Calculated properties

TbZnSn (P6_3/mmc), (10-14)-oriented surface, outermost layer Zn, subsurface Sn / r²SCAN / surface energy 1.1 J/m²
BaSiN2 (Cmce), neutral N vacancy, site 8f at 0 0.1 0.42, N-rich / r²SCAN / unrelaxed formation energy 4.79 eV / change of net moment 1 μB
half-Heusler DyNiBi, (100)-oriented surface, outermost layer Ni, subsurface DyBi and, on the other side, outermost layer DyBi, subsurface Ni / r²SCAN / mean surface energy 1.24 J/m² / mean tensile surface stress averaged over directions 0.1 N/m
Ag2GeTe2Se (Cmc2_1), (110)-oriented surface, outermost layer GeTeSe, subsurface Ag / r2SCAN+rVV10 / outer atoms move out from slab middle (Te) 0.11 Å / outer atoms move out from slab middle (Se) 0.17 Å / outer atoms move out from slab middle (Ge) -0.61 Å
3C-SiC (F-43m), interstitial H next to interstitial H / HSE06 / transition level above valence band (+2/0) 0.86 eV / transition level below conduction band (+2/0) 1.37 eV
monoclinic SrIrO3, (110)-oriented surface, outermost layer Sr (out of SrIr), subsurface O, a half-occupied layer of O and O / r²SCAN / work function 3.1 eV; vs measured: SrIrO3 (orthorhombic perovskite, Pnma): work function = 5.3 eV (film, XPS secondary electron cut-off)
CaLaGa3S7 (P2_1), fluorine dopant on a sulfur site, Wyckoff position 2a (0.19, 0.0, 0.11) / HSE06 / transition level above valence band (+1/-1) 2.23 eV / transition level below conduction band (+1/-1) 1.10 eV
YRu2P2 (I4/mmm), (103)-oriented surface, outermost layer Ru, subsurface P / r²SCAN / work function 4.0 eV
wurtzite GaN (P63mc), As on N's site next to S on N's site / HSE06 / binding energy (positive if they attract) (Fermi level at the valence band's top) -0.26 eV / binding energy (positive if they attract) (Fermi level at mid-gap) -0.03 eV / binding energy (positive if they attract) (Fermi level at the conduction band's bottom) -0.03 eV / binding energy (positive if they attract) (between neutral defects) -0.03 eV
Ni20Ga3B6 (Fm-3m), dilute V solute / r²SCAN (remark: it replaces Ga; with a chemical potential of -1.01 eV for the replaced atom) / heat of solution from its element -1.35 eV
ordered Sn0.25Ge0.5Si0.25 (I-42d), (110)-oriented surface, outermost layer Ge, subsurface SnSi / r²SCAN / work function 4.8 eV
tantalum diselenide (P-3m1) / r2SCAN+rVV10 / layer strain when freed 0.2 % / layer spacing in the crystal 6.31 Å / shortest contact between layers 3.64 Å